Simulation summary

Compound & Symmetry & System & Method & Theoretical band gap [eV] & experimental value \\
\hline
PtPdAgGa & P4mm & - & M06-SX & 0.00 & - \\
NbMoSi & #46 & - & AM05 & 0.00 & - \\
Mg$_3$Ca & #221 & lattice fixed to that of Mg$_3$Y & PBEsol & 0.00 & - \\
ZnNiH$_3$ & #221 & - & r2SCAN & 0.00 & - \\
PtIr3Ge2Si2 & Amm2 & - & PBEsol & 0.00 & - \\
Ca$_2$Rh$_3$As & #166 & -0.5% isotropic strain within the (0001) plane & HSE12s & 0.00 & - \\
HfMoWC$_2$ & #160 & lattice fixed to that of HfTiWC$_2$ & HSE06 & 0.00 & - \\
Mg$_2$In$_2$I$_3$BrCl$_2$ & #69 & - & HSE06 & 2.92 & - \\
BaTe & #221 & P = 6 GPa & HSE06 & 1.13 & - \\
BiSI & P3m1 & - & QSGW & 3.05 & BiSI (Pnma): band gap 1.63 eV (band-edge photoluminescence peak at room temperature) \\
Sr$_2$CdO$_3$ & #71 & - & SCAN+rVV10 & 2.32 & - \\
HfTiN2S & I4mm & +1% biaxial strain in the (001) plane & r2SCAN & 1.02 & - \\
MoAl2 & Pmmn & - & HISS & 0.00 & MoAl2 (phase not stated): band gap 0 eV (metallic, no gap) \\
HfS$_3$ & #11 & uniaxial strain ∥ [010]: -4.5%, transverse dimensions constant & r²SCAN+D3(BJ) & 0.89 & unstrained HfS3 (ZrSe3 type, P21/m): optical gap 2.8 eV (optical absorption) \\
SrLaAuIn & #216 & - & HSE06 & 0.00 & - \\
Sn$_2$Ge$_2$Se$_3$Te & #6 & uniaxially strained by +4.5% along [010] & DD-RSH-CAM & 0.93 & - \\
TiGe & #62 & - & PBEsol+DMFT & 0.00 & - \\
W$_2$MoRu & #225 & lattice fixed to that of Nb$_2$MoRu & HSE06 & 0.00 & - \\
CuPd$_2$Al$_4$ & #65 & - & WC & 0.00 & - \\
KBC & P63/mmc & - & HSEsol & 1.03 & - \\
RaSrSe2 & R-3m & - & HSE06 & 2.98 & - \\
Al4P3As & I-42m & - & HSE06 & 2.11 & - \\
CdHgZn$_2$Te$_4$ & #8 & uniaxial strain ∥ [100]: +2%, transverse dimensions constant & optB86b-vdW & 0.19 & - \\
ZrCu$_2$Sn & #225 & - & HSE12 & 0.00 & - \\